Calculated properties

1. Rb₄Sr₂TiAs₄ (space group #9): r2SCAN+rVV10 average volume of rubidium atoms by Bader partitioning 30.1 Å³, average volume of strontium atoms by Bader partitioning 22.3 Å³, average volume of titanium atoms by Bader partitioning 12.1 Å³, average volume of arsenic atoms by Bader partitioning 46.4 Å³
2. Ac₃Ga₅SnO₁₄ (space group #150): r2SCAN computed band gap 3.82 eV
3. YNi3AlB (space group P6/mmm): r2SCAN unscreened plasma frequency 4.37 eV, root mean square (RMS) electron velocity on the Fermi surface 3.90 ×10⁵ m/s, λ × ρ0 10.8 ×10⁻¹⁶ Ω m², plasma frequency along the direction where it is lowest 4.27 eV, largest intraband plasma frequency 4.58 eV, ρ0λ along the best axis 10.3 ×10⁻¹⁶ Ω m²
4. Na₂B₂S₅ (space group #62): r2SCAN cell volume per atom 21.5 A^3/atom [experiment: volume 21.45 Å³/atom (diffraction)]
5. LiRaAs (space group #194): r2SCAN+rVV10 cell volume per atom 29.0 A^3/atom
6. La₄Ni₂Rh (space group #43): r2SCAN E_f -0.39 eV atom⁻¹
7. Tutton salt Tl₂Co(SeO₄)₂·6H₂O: HSE06 largest magnitude of the magnetisation integrated over one Co-centred atomic sphere 2.65 μB
8. ScMg2Pd3 (space group Cmmm): r2SCAN average Bader charge of Sc 1.61 e, average Bader charge of Mg 1.58 e, average Bader charge of Pd -1.59 e
9. YAlO₃ (yttrium orthoaluminate) (space group #63): r2SCAN K/G 1.97, longitudinal speed of sound 7.02 km s⁻¹, transverse sound velocity 3.87 km s⁻¹, average sound velocity 4.31 km s⁻¹, θ_Debye 548 K, minimum lattice thermal conductivity κ_min 1.5 W/m·K [experiment: YAlO3 (perovskite structure, Pnma): longitudinal speed of sound 8.12 km/s (polycrystal), transverse speed of sound 4.57 km/s (polycrystal)]
10. SmMo₆S₈ (space group #148): r2SCAN ε2^inter(0.5 eV) 7.1, ε2^inter(0.75 eV) 3.0, ε2^inter(1 eV) 2.3, ε2^inter(1.25 eV) 1.6, ε2^inter(1.5 eV) 5.3, ε2^inter(2 eV) 14
11. BiPt2Te2 (space group P63/mmc): r2SCAN+rVV10 N(EF) 0.41 per eV per atom
12. MnAu₆Ga (space group #12): r2SCAN N(EF) 0.28 per eV per atom
13. BaSr₂Pt₇B₂ (space group #166): r2SCAN abs. cross section per particle volume (small sphere in water, 400–700 nm) 21 μm²/μm³, abs. cross section per particle volume (small sphere in water, 700–1350 nm) 4.3 μm²/μm³
14. Hf₄AuAlN₂ (space group #187): r2SCAN n(N 2p) per atom summed over filled states 4.0, nitrogen 2p band centre (filled states only, Fermi level at zero) -5.67 eV
15. HfTiAuIn (space group P4mm): r2SCAN total magnetic moment per atom 0.23 μB per atom
16. SrMnSi₄O₁₀ (space group #130): r2SCAN+U shifted to the HSE06 gap ordinary index no at 589 nm (E ⊥ c) 1.60, refractive index at 589 nm for light polarized along c 1.59
17. Li₃Tc₂O₆ (space group #12): r2SCAN n(Tc 4d) per atom summed over filled states 4.8, occupied Tc 4d band centre relative to the VBM -4.24 eV, n(O 2p) per atom summed over filled states 4.9, occupied O 2p band centre relative to the VBM -4.08 eV
18. BaMgZn (space group C2/m): r2SCAN reflectance (λ = 450 nm) 60 %, reflectance (λ = 550 nm) 49 %, reflectance (λ = 633 nm) 52 %, reflectance (λ = 650 nm) 53 %
19. HfTiNi₂ (space group #166): r2SCAN color coordinate L* 77, redness (a*) -2, CIE b* 9, C*ab 10
20. CoFeSe₂ (space group #115): r2SCAN+rVV10 minimum cobalt–selenium bond distance d_min 2.41 Å, minimum iron–selenium bond distance d_min 2.41 Å
21. Sc₃Co₂Pd (space group #123): r2SCAN μ_0M_s 0.11 T, P(EF) 52 %
22. CsAtBr₄ (space group #15): HSE06 computed minimum direct band gap 2.87 eV, computed Eg^SOC 2.62 eV, computed minimum vertical band gap in the presence of SOC 2.62 eV
23. MgCuAs (space group Pnma): r2SCAN energy spacing of the two uppermost valence bands 0.03 eV
24. C₁₀H₁₅N₅O₂ (space group #2): r2SCAN+rVV10 single-crystal elastic constant C45 -0.1 GPa, single-crystal elastic constant C46 0.2 GPa, single-crystal elastic constant C56 0.1 GPa